Mg-In compound Mg₅In [P-62m, no. 189] / HSE06 / density of states within about 0.2 eV of the Fermi level 0.411 states/eV per atom
Pd-Au-In compound Pd₂AuIn₂ [P3m1, no. 156] / SCAN / density of states within about 0.2 eV of the Fermi level 0.373 states/eV per atom
CaNiGa2 [Cmcm] / vdW-DF3-opt1 / density of states within about 0.2 eV of the Fermi level 0.465 states/eV per atom
Ni3Si [Pm-3m] / OFR2 / density of states within about 0.2 eV of the Fermi level 0.559 states/eV per atom / mean Fermi velocity 1.525 10⁵ m/s
palladium [Fm-3m, no. 225], uniaxially strained by +3.6% along [110] / vdW-DF3-opt1 / density of states within about 0.2 eV of the Fermi level 2.178 states/eV per atom / mean Fermi velocity 2.959 10⁵ m/s
Nb₂Ru₂CN [Pm, no. 6] / r2SCAN / density of states within about 0.2 eV of the Fermi level 0.544 states/eV per atom / Drude plasma energy (mean over directions) 2.966 eV / resistivity times mean free path, ρλ (mean over directions) 16.60 10⁻¹⁶ Ω m²
Nb4AsP3 [C2], +1.5% biaxial strain in the (001) plane / r²SCAN+SOC / density of states within about 0.2 eV of the Fermi level 0.119 states/eV per atom
BaZnGeSi₂ [I-4m2, no. 119] / HSE03 / density of states within about 0.2 eV of the Fermi level 0.292 states/eV per atom
ordered Mg₀.₅Cd₀.₅SnBi₂ [I-4, no. 82] / r2SCAN / density of states within about 0.2 eV of the Fermi level 0.028 states/eV per atom
Hf-Sc-In compound HfSc₃In₄ [I4/mmm, no. 139] / PBEsol / density of states within about 0.2 eV of the Fermi level 0.973 states/eV per atom / shear modulus (Hill average) 42.05 GPa / Young's modulus (Hill average) 107.9 GPa / elastic constant C11 116.6 GPa / elastic constant C12 58.76 GPa / elastic constant C13 70.17 GPa
Heusler NbRu2Ga [Fm-3m] / r²SCAN+SOC / density of states within about 0.2 eV of the Fermi level 0.046 states/eV per atom
InGaNSb [Pmn2₁, no. 31] / r²SCAN+rVV10+SOC / density of states within about 0.2 eV of the Fermi level 0.248 states/eV per atom
Sr₂NbSnO₆ (strontium niobium tin oxide) [I4/m, no. 87] / HSE06 / density of states within about 0.2 eV of the Fermi level 0.148 states/eV per atom
Cu2Co2PtNi [P4/mmm], +1% biaxial strain in the (001) plane / OFR2 / density of states within about 0.2 eV of the Fermi level 0.897 states/eV per atom / spin polarisation near the Fermi level -61.16 % / largest spin moment on one atom 1.803 μB / energy relative to the unstrained cell 1.544 meV/atom / mean in-plane stress, positive in tension 2.160 GPa
rocksalt tantalum carbide, uniaxially strained by -1.5% along [111] / r2SCAN / density of states within about 0.2 eV of the Fermi level 0.298 states/eV per atom / mean Fermi velocity 9.963 10⁵ m/s / energy relative to the unstrained cell 3.437 meV/atom / uniaxial stress, positive in tension -6.788 GPa
calcium ferrate(IV) [Pm-3m, no. 221], fixed BaFeO₃ cell / LDA (VWN) / density of states within about 0.2 eV of the Fermi level 0.246 states/eV per atom / spin polarisation near the Fermi level -25.43 % / largest spin moment on one atom 2.870 μB [experiment: CaFeO3 (Pnma): ordered moment = 3.5 μB (for Fe, the larger of two Fe moments, in a spiral model, at 15 K, by neutron diffraction, on a powder)]
Pd-Au-In compound Pd₄AuIn [C2/m, no. 12], at 12 gigapascals / TM / density of states within about 0.2 eV of the Fermi level 0.440 states/eV per atom
Hf-In-Al compound HfIn₂Al [I-4m2, no. 119] / optB88-vdW / density of states within about 0.2 eV of the Fermi level 0.342 states/eV per atom / mean Fermi velocity 6.635 10⁵ m/s
Au5Cu [P-62m], on the lattice of Au5Ag / HSEsol / density of states within about 0.2 eV of the Fermi level 0.252 states/eV per atom
Zr₄N (zirconium nitride) [Pm-3m, no. 221] / LAK / density of states within about 0.2 eV of the Fermi level 0.839 states/eV per atom
Mn-Fe-Pt compound MnFePt [Imm2, no. 44] / EV93 (remark: not the ground state) / density of states within about 0.2 eV of the Fermi level 0.902 states/eV per atom / mean Fermi velocity 3.225 10⁵ m/s / spin polarisation near the Fermi level 1.94 % / largest spin moment on one atom 3.300 μB
Ba-Mg-Cu compound BaMgCu [P-6m2, no. 187] / BLYP / density of states within about 0.2 eV of the Fermi level 0.650 states/eV per atom / mean Fermi velocity 5.285 10⁵ m/s
Ru-Cu-Sn compound RuCuSn [P4/nmm, no. 129] / HSE06 / density of states within about 0.2 eV of the Fermi level 0.378 states/eV per atom
LaCoP (lanthanum cobalt phosphide) [I4₁md, no. 109], ε_biax = -1.6% in the (001) plane / r²SCAN+SOC / density of states within about 0.2 eV of the Fermi level 0.928 states/eV per atom / energy relative to the unstrained cell 5.431 meV/atom / mean in-plane stress, positive in tension -3.041 GPa